Simulation summary

ordered Hf0.5Ti0.5Si2 (#38) / DFT (PBE) / distance from Hf to its farthest first-shell neighbor 3.005 Å
D03 Cu3Sn / PET-MAD-S 1.6 (machine-learned potential) / V/N 14.1 Å3/atom; vs measured: Cu3Sn (Cmcm): volume 14.29 Å³/atom (293 K, diffraction)
HfNb7C2N6 (#25), (100)-plane biaxial strain: -3.6%, cell clamped out of plane / DFT (PBE) / calculated VBM–CBM gap 0.00 eV
niobium monoarsenide (NbAs) (#109), +3% [100] uniaxial strain, lateral dimensions fixed / PET-OMat-S+D3(BJ) (machine-learned potential) / strain energy per atom 13.05 meV/atom / stress along the uniaxial loading direction (positive for tension) 7.858 GPa
ordered In0.5Ga0.5Te (#140), +3.6% equibiaxial strain in (001) / DFT (PBEsol) / lattice constant a 8.563 Å / unit-cell edge length c 6.558 Å / density 6.074 g/cc / mean nearest-neighbour distance 2.814 Å / smallest first-neighbour distance of tellurium 2.659 Å / distance from Te to its farthest first-shell neighbor 2.659 Å
YAlS3 (#74) / WC (remark: doubtful: it includes the strain energy of another functional's geometry) / E_form -1.59 eV atom⁻¹
fcc Ir (Fm-3m), at 10 GPa / DFT (PBE) / V/N 14.1 Å3/atom; vs measured: Ir (Fm-3m) at ambient pressure: volume 14.15 Å³/atom (diffraction)
C40 vanadium disilicide (#181), -3% equibiaxial strain in (10-10) / DFT (PBE) / density of electronic states g(E) within roughly 0.2 eV on either side of the Fermi level 0.536 states/eV per atom / strain energy per atom 35.07 meV/atom / mean in-plane normal stress in the tension-positive convention -15.54 GPa
Pb2SeTe (P3m1) / DFT (PBE) (remark: doubtful) / E_form -0.38 eV atom⁻¹
NiIr2 (#71) / DFT (PBEsol) / density of electronic states g(E) within roughly 0.2 eV on either side of the Fermi level 1.101 states/eV per atom / ⟨vF⟩ 3.719 10⁵ m/s
ordered In0.5Al0.5N (#156), with the lattice vectors of ScAlN2 / MACE-MPA-0 (machine-learned potential) / bulk modulus B 185 GPa
silicon(IV) selenide (SiSe2) (#154) / DFT (LDA) / bulk modulus B 32 GPa
CsPbI3 (P4/mbm), +2% biaxial strain in the (001) plane, other dimensions held / DFT (PBE) / calculated minimum direct band gap 1.691 eV
ordered BiSbSe1.5Te1.5 (#160), +2% equibiaxial strain in (0001) / PBE+D3(BJ) / strain energy per atom 5.430 meV/atom / mean in-plane normal stress in the tension-positive convention 1.442 GPa
L10 NiFe (#123) / DFT (PBEsol) / lowest q = 0 optical phonon frequency ν_opt (minus sign if imaginary) 212.5 cm^-1
Sb4O5S5 (#2) / SevenNet-0 (machine-learned potential) (remark: without LO-TO splitting) / ω_max(Γ) 901 cm^-1
La6MgInC2 (#123) / AM05 / V/N 28.4 Å3/atom
Lu2VCrO6 (P4/mmm), on the lattice of Pr2VCrO6 / TPSS / magnetization M 0.49 μB per atom
LaYAl2O6 (#123) / MACE-MPA-0 (machine-learned potential) / elastic constant C44 136.0 GPa
TaPtGe (P4/nmm), at 6 GPa / LAK / density of electronic states g(E) within roughly 0.2 eV on either side of the Fermi level 0.632 states/eV per atom
Si8CGe7 (#5), (001)-plane biaxial strain: +1.5%, cell clamped out of plane / GFN1-xTB (tight binding) / calculated VBM–CBM gap 0.38 eV
CuPt-type In0.5Ga0.5P, at 4.5 gigapascals / GFN1-xTB (tight binding) (remark: without LO-TO splitting) / ω_max(Γ) 378 cm^-1; vs measured: In0.5Ga0.5P (alloy, F-43m) at ambient pressure: highest zone-centre phonon 372 cm⁻¹ (infrared transmission)
gallium(III) nitride (GaN), -0.75% equibiaxial strain in (0001) / GFN1-xTB (tight binding) / V/N 12.8 Å3/atom; vs measured: unstrained GaN (P63mc): volume 11.52 Å³/atom (diffraction)
TaSiGeC (#160) / PET-OMAD-S (machine-learned potential) / V/N 16.6 Å3/atom